First-principles data

LaPbO2Br [I4mm, no. 107] by HSE06+BSE => refractive index at 589 nm with excitons 2.299
Sc4SnSe7 [P-3m1, no. 164] by r²SCAN+rVV10 => formation energy -1.6 eV per atom
RbMg4P2Bi [R-3m, no. 166] by SOGGA => mean electron effective mass 0.11 electron masses
In8Bi7P [F-43m] by r²SCAN => density 6.812 g/cm³, mean distance to the nearest neighbour 2.820 Å, lattice constant a 13.30 Å, mean distance from P to its 4 nearest neighbours 2.673 Å, mean distance from Bi to its 4 nearest neighbours 2.912 Å
V2CoC [R3m] by r²SCAN (remark: without LO-TO splitting) => highest zone-center phonon frequency 711 cm⁻¹
NbNaO3 [P4mm, no. 99] by GGA-PBEsol => volume 12 Å³ per atom [observed: NbNaO3 (Pbcm): volume 11.88 Å³/atom (diffraction)]
TaAlBa2O6 [Fm-3m, no. 225] by SevenNet-0+D3(BJ) (machine-learned potential) => lowest optical phonon at the zone centre (negative if imaginary) 128.7 cm⁻¹
RbCsPb2As2 [C2/m] by HSE => shear modulus (Hill average) 13.30 GPa, Young's modulus (Hill average) 33.74 GPa, Poisson's ratio (Hill average) 0.268, longitudinal speed of sound in a polycrystal 2.664 km/s, transverse speed of sound in a polycrystal 1.499 km/s, elastic Debye temperature 149.6 K
cubic antiperovskite Ca3GeO by GGA-PBEsol => lowest optical phonon at the zone centre (negative if imaginary) 112.0 cm⁻¹
WMoB [Cmcm, no. 63] by r²SCAN => density of states within about 0.2 eV of the Fermi level 0.384 states/eV per atom, resistivity times mean free path, ρλ (mean over directions) 10.60 10⁻¹⁶ Ω m²
AlScYN3 [P3m1, no. 156], -0.8% [1-100] uniaxial strain by PET-OMAD-S (machine-learned potential) => mean lattice thermal conductivity at 300 K 8.525 W/(m K), lattice thermal conductivity across the c axis at 300 K 9.143 W/(m K), lattice thermal conductivity along the c axis at 300 K 7.291 W/(m K), mean lattice thermal conductivity at 300 K with a single isotope of each element 8.527 W/(m K)
Mg3STe2 [Imm2, no. 44] by evGW0@r²SCAN => theoretical band gap 3.7 eV